Calculated properties

WO2Te (space group P4/mmm) was studied in PBE, where its density of states within about 0.2 eV of the Fermi level equals 0.139 states/eV per atom. Within PBEsol, B6N5P (space group R3) (-3.6% biaxial strain in the (0001) plane, other dimensions held) (remark: without LO-TO splitting) is found to have a top optical phonon of 1175 cm⁻¹. As measured, TaN (ε, P-62m) has a Young's modulus of 575.65 GPa (293 K). tantalum nitride (TaN) (space group I41md) was studied in PET-MAD-S 1.6+D3(BJ) (machine-learned potential), where its shear modulus (Hill average) equals 245.5 GPa, its Young's modulus (Hill average) equals 570.1 GPa, its elastic constant C11 equals 647.4 GPa, its elastic constant C12 equals 111.8 GPa, its elastic constant C13 equals 100.1 GPa and its elastic constant C33 equals 607.5 GPa. When unstrained Sr2MgWO6 (I4/m) is measured, the band gap is 3.6 eV (powder, diffuse reflectance). Sr2MgWO6 (space group I4/m) (-3% biaxial strain in the (001) plane) was studied in PBE0, where its calculated band gap equals 5.29 eV. NbMo3S7Se (space group P3m1) was studied in BLYP (remark: doubtful), where its density of states within about 0.4 eV of the Fermi level equals 0.193 states/eV per atom. Within PET-OMat-S (machine-learned potential), MgMn2S4 (space group Fd-3m) (uniaxially strained by -1.5% along [110]) is found to have an energy relative to the unstrained cell of -4.916 meV/atom and a uniaxial stress, positive in tension of 2.299 GPa. Experiment gives Ga2O3 (C2/m) a volume of 10.44 Å³/atom (273 K, diffraction). Rh2O3(II)-type gallium oxide was studied in PET-OMat-S+D3(BJ) (machine-learned potential), where its volume equals 9.7 Å³ per atom. RuNiGeSi (space group P21) (-1% uniaxial strain along [010]) was studied in PBEsol, where its volume equals 12.6 Å³ per atom.